First-principles data

We ran DFT-PBE on a nanosheet of Ge1 S2 Sc2 Te2 and found that its calculated energy gap is 0.00 eV.

We ran HSE03 on Ba1 O1 Se1 Zn1 [Pm, no. 6] (+3% biaxial strain parallel to (001), zero out-of-plane strain) and found that its calculated energy gap is 1.86 eV.

When Cu3PdN [Pm-3m] (-1.5% biaxial strain in the (110) plane) is calculated with WC, the calculated energy gap is 0.00 eV.

We ran PBE+D4 on Al2 As1 Ga2 P3 [Fmm2, no. 42] (uniaxially strained by +2% along [010]) and found that its calculated energy gap is 1.37 eV.

We ran DFT-PBE on PbSi2C3 [P3m1] and found that its calculated energy gap is 0.39 eV.

We ran GW (G0W0@LDA) on ScAlN2 [P4/mmm] and found that its calculated energy gap is 1.81 eV.

We ran GW (G0W0@PBE) on Mg3S2Se [P-3m1] (+2% biaxial strain in the (11-20) plane, other dimensions held) and found that its calculated energy gap is 3.04 eV.

We ran DFT-PBE on Cs4 S4 Sn1 [P-43m, no. 215] (uniaxial strain ∥ [110]: +1.5%, transverse dimensions constant) and found that its calculated energy gap is 2.13 eV.

We ran HSE06@PBE on C2 Hf1 Si1 [P6<sub>3</sub>mc, no. 186] and found that its calculated energy gap is 1.90 eV.

When B5 In1 N5 P1 [P3m1, no. 156] is calculated with rev-vdW-DF2, the calculated energy gap is 0.00 eV.

We ran rev-vdW-DF2 on Cr1 Nb1 S2 Se2 [P2/m, no. 10] (uniaxially strained by +1.2% along [010]) and found that its calculated energy gap is 0.00 eV.

We ran AM05 on h-BN-type MgO (uniaxially strained by +0.75% along [0001]) and found that its calculated energy gap is 3.17 eV. Experiment gives unstrained MgO (rock-salt, Fm-3m) a band gap of 7.8 eV (approximate).

We ran rVV10 on SnGeBi4Se8 [C2/m] and found that its calculated energy gap is 0.23 eV.

When Cu2AlGaO4 [P-3m1] is calculated with DFT-PBE, the calculated energy gap is 1.20 eV. In the lab, CuAl0.5Ga0.5O2 (alloy, R-3m) shows a band gap of 2.84 eV (optical absorption).

We ran GW (G0W0@PBEsol) on Al1 O3 Sc1 [Pm-3m, no. 221] and found that its calculated energy gap is 3.14 eV.

We ran HSE06@PBE on Br3 Cs1 Pb1 [Amm2, no. 38] (uniaxially strained by +2.4% along [010]) and found that its calculated energy gap is 2.40 eV.